Calculated properties

Hf₅MoCo₄ (P4/mmm, No. 123)
functional: r²SCAN+rVV10
mean density of states in a window of roughly ±0.2 eV centred on E_F: 0.571 states/eV per atom
spin polarization near the Fermi level: 31.53 %
largest atomic spin magnetic moment: 1.410 μ_B

Zr₂N₂Te (P6₃/mmc, No. 194)
functional: PBEsol
mean density of states in a window of roughly ±0.2 eV centred on E_F: 0.120 states/eV per atom

AsCu₃ (Pm3̄m, No. 221)
functional: r2SCAN
mean density of states in a window of roughly ±0.2 eV centred on E_F: 0.281 states/eV per atom

Ca₂PdGa₃Al₄ (P4̄m2, No. 115)
functional: vdW-DF3-opt1
mean density of states in a window of roughly ±0.2 eV centred on E_F: 0.326 states/eV per atom

MnGaGe (P4/nmm, No. 129)
functional: PBEsol
mean density of states in a window of roughly ±0.2 eV centred on E_F: 0.621 states/eV per atom
spin polarization near the Fermi level: -57.63 %
largest atomic spin magnetic moment: 1.715 μ_B
experiment: ordered moment = 1.66 μB (Cu2Sb type, for Mn, M(I) site)

Ir₄AgCu (Amm2, No. 38)
functional: PBEsol
mean density of states in a window of roughly ±0.2 eV centred on E_F: 1.265 states/eV per atom

Ag2AuIn4 (C2/m)
functional: vdW-DF3-opt1
mean density of states in a window of roughly ±0.2 eV centred on E_F: 0.410 states/eV per atom

Nb3W3Mo2 (Cmm2)
functional: HSE06
mean density of states in a window of roughly ±0.2 eV centred on E_F: 0.473 states/eV per atom

Al₄SnC₂Se (P6̄m2, No. 187)
functional: MN15-L
mean density of states in a window of roughly ±0.2 eV centred on E_F: 0.122 states/eV per atom

YHg₂Ga₂ (I4/mmm, No. 139), at the lattice parameters of YZn₂Ga₂
functional: WC
mean density of states in a window of roughly ±0.2 eV centred on E_F: 0.249 states/eV per atom

Zr₃GeN (Cmcm, No. 63)
functional: HSE06
mean density of states in a window of roughly ±0.2 eV centred on E_F: 0.364 states/eV per atom
G_H: 102.9 GPa
isotropic Young's modulus in the Voigt–Reuss–Hill (VRH) scheme: 257.2 GPa
ν (Hill average): 0.250
isotropic aggregate V_P: 6.559 km/s
aggregate shear-wave velocity V_S: 3.789 km/s

Mo₂Si (P3̄1m, No. 162)
functional: LDA
mean density of states in a window of roughly ±0.2 eV centred on E_F: 0.465 states/eV per atom

WSeTe (P3m1)
functional: rev-vdW-DF2
mean density of states in a window of roughly ±0.2 eV centred on E_F: 0.361 states/eV per atom

TiPt₂Se₅Te (P3m1, No. 156)
functional: HSE06
mean density of states in a window of roughly ±0.2 eV centred on E_F: 0.103 states/eV per atom

Ru₅Ge₂Si₃ (P2/m, No. 10)
functional: WC
mean density of states in a window of roughly ±0.2 eV centred on E_F: 0.171 states/eV per atom

SrRuAl₂ (Cmcm, No. 63)
functional: SCAN+rVV10
mean density of states in a window of roughly ±0.2 eV centred on E_F: 0.690 states/eV per atom

TiMn₂Ga (Fm3̄m, No. 225)
functional: LDA (VWN)
remark: doubtful
mean density of states in a window of roughly ±0.2 eV centred on E_F: 0.715 states/eV per atom
average electron speed at the Fermi level: 1.714 10⁵ m/s
spin polarization near the Fermi level: -67.68 %
largest atomic spin magnetic moment: 1.895 μ_B

AuNi₂VS₄ (P4̄2m, No. 111), at the lattice parameters of AgNi₂VS₄
functional: N12
mean density of states in a window of roughly ±0.2 eV centred on E_F: 0.894 states/eV per atom
spin polarization near the Fermi level: -35.72 %
largest atomic spin magnetic moment: 0.422 μ_B

marcasite RhN₂
functional: r2SCAN
mean density of states in a window of roughly ±0.2 eV centred on E_F: 0.529 states/eV per atom

WPd₂Ag (P4/mmm, No. 123), under 16 GPa pressure
functional: HSE06
mean density of states in a window of roughly ±0.2 eV centred on E_F: 0.675 states/eV per atom
average electron speed at the Fermi level: 4.725 10⁵ m/s

ScZrN (P-6m2)
functional: PBEsol
mean density of states in a window of roughly ±0.2 eV centred on E_F: 0.364 states/eV per atom

Ni₃PdSn₃ (Cm, No. 8)
functional: HSE06
mean density of states in a window of roughly ±0.2 eV centred on E_F: 0.414 states/eV per atom

Co₇Au (Fm3̄m, No. 225), at the lattice parameters of Co₇Cu
functional: BEEF-vdW
mean density of states in a window of roughly ±0.2 eV centred on E_F: 1.186 states/eV per atom
spin polarization near the Fermi level: -79.06 %
G_H: 107.4 GPa
isotropic Young's modulus in the Voigt–Reuss–Hill (VRH) scheme: 283.4 GPa
c11: 335.0 GPa
c12: 224.3 GPa

AgSn₅Sb₄ (I4/mmm, No. 139)
functional: MGGAC
mean density of states in a window of roughly ±0.2 eV centred on E_F: 0.477 states/eV per atom

SbSe (Imm2), -3% biaxial strain in the (010) plane
functional: TM
mean density of states in a window of roughly ±0.2 eV centred on E_F: 0.090 states/eV per atom

Y₃Au₂Ag₃ (P6̄2m, No. 189)
functional: SG4
mean density of states in a window of roughly ±0.2 eV centred on E_F: 0.605 states/eV per atom

Ti₂CoAl₅ (P4/mmm, No. 123)
functional: LDA
mean density of states in a window of roughly ±0.2 eV centred on E_F: 0.697 states/eV per atom

PuBi (Fm3̄m, No. 225)
functional: HSE06
mean density of states in a window of roughly ±0.2 eV centred on E_F: 1.367 states/eV per atom
spin polarization near the Fermi level: 81.13 %
largest atomic spin magnetic moment: 5.200 μ_B
experiment: ordered moment = 0.5 μB (for Pu)

CdMn2Rh3 (P4/mmm)
functional: LDA
mean density of states in a window of roughly ±0.2 eV centred on E_F: 0.891 states/eV per atom
spin polarization near the Fermi level: 63.73 %
largest atomic spin magnetic moment: 3.138 μ_B

L11 PtCu (R3̄m, No. 166)
functional: OFR2
mean density of states in a window of roughly ±0.2 eV centred on E_F: 0.427 states/eV per atom
average electron speed at the Fermi level: 7.371 10⁵ m/s

WSn2Se6 (P-6m2), on the lattice of WMo2Se6
functional: r²SCAN+rVV10
mean density of states in a window of roughly ±0.2 eV centred on E_F: 0.195 states/eV per atom

BaNiS₃ (P6₃/mmc, No. 194)
functional: TASK
mean density of states in a window of roughly ±0.2 eV centred on E_F: 0.167 states/eV per atom